According to PBEsol, normal spinel magnesium orthostannate (#227) has a unit-cell parameter a of 8.580 angstrom, a calculated density of 4.864 g cm⁻³, an average distance from each atom to its closest neighbor of 2.006 angstrom, a distance from oxygen to the closest atom in its first coordination shell of 1.976 angstrom and a largest O–ligand distance in the first coordination shell of 2.079 angstrom. In the lab, it shows a = 8.6 Å (H1_1 (spinel type), diffraction) and a density of 4.74 g/cm³.

At the PBEsol level, silver antimony sulfide (AgSbS2) (#47) (+0.8% biaxial strain in the (001) plane) shows a unit-cell parameter a of 3.536 angstrom, a b-axis length of 3.784 angstrom, a length of lattice vector c of 7.164 angstrom, a calculated density of 5.088 g cm⁻³, an average distance from each atom to its closest neighbor of 2.496 angstrom and a distance from antimony to the closest atom in its first coordination shell of 2.692 angstrom. In the lab, unstrained AgSbS2 (miargyrite, C2/c) shows a density of 5.2 g/cm³.

According to PBE, Cd3ZnSSe3 (Pm) has a unit-cell parameter a of 6.970 angstrom, a b-axis length of 4.250 angstrom, a length of lattice vector c of 7.357 angstrom, a calculated density of 5.118 g cm⁻³, an average distance from each atom to its closest neighbor of 2.534 angstrom and a lattice angle β of the conventional cell of 90.16 degrees.

According to PBE, Ga3AlN4 (#8) (-1% biaxial strain in the (001) plane) has a unit-cell parameter a of 11.65 angstrom, a b-axis length of 3.164 angstrom, a length of lattice vector c of 5.546 angstrom, a calculated density of 5.354 g cm⁻³, an average distance from each atom to its closest neighbor of 1.928 angstrom and a distance from aluminum to the closest atom in its first coordination shell of 1.908 angstrom.

According to PBEsol, lanthanum zirconate (La2Zr2O7) (#227) has a unit-cell parameter a of 10.74 angstrom, a calculated density of 6.139 g cm⁻³ and an average distance from each atom to its closest neighbor of 2.159 angstrom. Measurements on La2Zr2O7 (Fd-3m) find a = 10.795 Å (powder XRD at ambient conditions) and a density of 6 g/cm³ (pyrochlore, theoretical density from XRD lattice parameter, X-ray diffraction).

At the PBEsol level, CoCu3Al5 (P2/m) (at 4 GPa) shows a unit-cell parameter a of 4.903 angstrom, a b-axis length of 3.996 angstrom, a length of lattice vector c of 6.725 angstrom, a calculated density of 4.849 g cm⁻³, an average distance from each atom to its closest neighbor of 2.358 angstrom and a distance from aluminum to the closest atom in its first coordination shell of 2.310 angstrom.

At the PBE+U level, BaCa2Co6O12 (#174) shows a unit-cell parameter a of 9.224 angstrom and a length of lattice vector c of 3.167 angstrom.

At the PBEsol level, MgGePb2N4 (C2) shows a unit-cell parameter a of 7.294 angstrom, a b-axis length of 9.091 angstrom, a length of lattice vector c of 5.170 angstrom, a calculated density of 7.748 g cm⁻³ and an average distance from each atom to its closest neighbor of 2.025 angstrom.

At the r2SCAN level, SnGeSi (#25) (-0.75% uniaxial strain along [001]) shows a unit-cell parameter a of 4.148 angstrom, a b-axis length of 4.179 angstrom, a length of lattice vector c of 17.62 angstrom, a calculated density of 4.771 g cm⁻³, an average distance from each atom to its closest neighbor of 2.510 angstrom and a distance from silicon to the closest atom in its first coordination shell of 2.423 angstrom.

At the PBE level, Fe2GaN3 (#44) (+1.2% biaxial strain in the (100) plane) shows a unit-cell parameter a of 3.078 angstrom, a b-axis length of 9.557 angstrom, a length of lattice vector c of 4.277 angstrom, a calculated density of 5.898 g cm⁻³, an average distance from each atom to its closest neighbor of 1.864 angstrom and a distance from nitrogen to the closest atom in its first coordination shell of 1.839 angstrom.

According to PBE+U, Eu2SrGe3O9 (#15) has a unit-cell parameter a of 12.73 angstrom, a b-axis length of 7.373 angstrom, a length of lattice vector c of 11.39 angstrom and a lattice angle β of the conventional cell of 111.4 degrees.

According to PBE+U, CoBi2O4 (#135) has a unit-cell parameter a of 8.527 angstrom and a length of lattice vector c of 6.472 angstrom.

At the PBE level, Co2PdNi4 (R-3m) (+1.2% biaxial strain in the (0001) plane) shows a unit-cell parameter a of 2.585 angstrom, a length of lattice vector c of 43.02 angstrom, a calculated density of 9.187 g cm⁻³, an average distance from each atom to its closest neighbor of 2.485 angstrom, a distance from cobalt to the closest atom in its first coordination shell of 2.461 angstrom and a largest Co–ligand distance in the first coordination shell of 2.668 angstrom.

According to PBE, Mn3Fe2Ni5 (#123) (-0.75% biaxial strain in the (001) plane) has a unit-cell parameter a of 2.954 angstrom, a length of lattice vector c of 13.77 angstrom, a calculated density of 7.878 g cm⁻³, an average distance from each atom to its closest neighbor of 2.494 angstrom, a distance from nickel to the closest atom in its first coordination shell of 2.450 angstrom and a largest Ni–ligand distance in the first coordination shell of 2.954 angstrom.

At the PBE level, GeSiO4 (#20) shows a unit-cell parameter a of 10.13 angstrom, a b-axis length of 10.14 angstrom, a length of lattice vector c of 7.481 angstrom, a calculated density of 2.847 g cm⁻³ and an average distance from each atom to its closest neighbor of 1.675 angstrom.

At the PBE level, Au2BiAsO8 (#5) (+2% uniaxial strain along [100]) shows a unit-cell parameter a of 8.636 angstrom, a b-axis length of 7.135 angstrom, a length of lattice vector c of 6.730 angstrom, a calculated density of 6.473 g cm⁻³, an average distance from each atom to its closest neighbor of 1.922 angstrom and a distance from arsenic to the closest atom in its first coordination shell of 1.789 angstrom.

According to PBE, Hf2Ti3N5 (R-3m) has a unit-cell parameter a of 3.099 angstrom, a length of lattice vector c of 37.74 angstrom, a calculated density of 9.059 g cm⁻³, an average distance from each atom to its closest neighbor of 2.178 angstrom, a distance from titanium to the closest atom in its first coordination shell of 2.151 angstrom and a largest Ti–ligand distance in the first coordination shell of 2.171 angstrom.

At the PBEsol level, PdCoOS (#160) (-2.4% uniaxial strain along [0001]) shows a unit-cell parameter a of 3.049 angstrom, a length of lattice vector c of 18.61 angstrom, a calculated density of 7.093 g cm⁻³, an average distance from each atom to its closest neighbor of 1.999 angstrom, a distance from oxygen to the closest atom in its first coordination shell of 1.953 angstrom and a largest O–ligand distance in the first coordination shell of 1.995 angstrom.

At the PBEsol level, W2MoSi6 (#21) (-0.5% biaxial strain in the (010) plane) shows a unit-cell parameter a of 4.553 angstrom, a b-axis length of 7.954 angstrom, a length of lattice vector c of 6.560 angstrom, a calculated density of 8.836 g cm⁻³, an average distance from each atom to its closest neighbor of 2.544 angstrom and a distance from molybdenum to the closest atom in its first coordination shell of 2.552 angstrom.

According to LDA, tantala (Ta2O5) (#25) has a unit-cell parameter a of 3.813 angstrom, a b-axis length of 7.243 angstrom, a length of lattice vector c of 6.160 angstrom, a calculated density of 8.626 g cm⁻³, an average distance from each atom to its closest neighbor of 1.925 angstrom and a distance from tantalum to the closest atom in its first coordination shell of 1.912 angstrom. Measurements on Ta2O5 (β, orthorhombic) find a density of 8.18 g/cm³.

According to PBEsol, ZrTi2PtSi4 (#6) has a unit-cell parameter a of 4.942 angstrom, a b-axis length of 3.708 angstrom, a length of lattice vector c of 6.709 angstrom, a calculated density of 6.680 g cm⁻³, an average distance from each atom to its closest neighbor of 2.479 angstrom and a lattice angle β of the conventional cell of 91.09 degrees.

At the PBE level, Sc2InN3 (#164) (at 4.5 GPa) shows a unit-cell parameter a of 3.231 angstrom, a length of lattice vector c of 7.807 angstrom, a calculated density of 5.807 g cm⁻³, an average distance from each atom to its closest neighbor of 2.256 angstrom, a distance from nitrogen to the closest atom in its first coordination shell of 2.238 angstrom and a largest N–ligand distance in the first coordination shell of 2.318 angstrom.

According to PBE, ZrTi3O8 (#1) (+1% biaxial strain in the (001) plane) has a unit-cell parameter a of 3.920 angstrom, a b-axis length of 5.735 angstrom, a length of lattice vector c of 7.657 angstrom, a calculated density of 3.991 g cm⁻³, an average distance from each atom to its closest neighbor of 1.930 angstrom and a distance from oxygen to the closest atom in its first coordination shell of 1.856 angstrom.

At the PBE level, Hf3NbTi2C6 (C2/m) (+0.5% biaxial strain in the (001) plane) shows a unit-cell parameter a of 16.64 angstrom, a b-axis length of 3.215 angstrom, a length of lattice vector c of 5.523 angstrom, a calculated density of 9.469 g cm⁻³, an average distance from each atom to its closest neighbor of 2.245 angstrom and a distance from titanium to the closest atom in its first coordination shell of 2.211 angstrom.